Q: What does GGA-PBEsol give for 2H delafossite AlCuO2 (remark: without LO-TO splitting)?
A: The top optical phonon is 835 cm⁻¹.
In experiments on AlCuO2 (delafossite, R-3m), the highest zone-centre phonon is 767 cm⁻¹ (powder, Raman spectroscopy).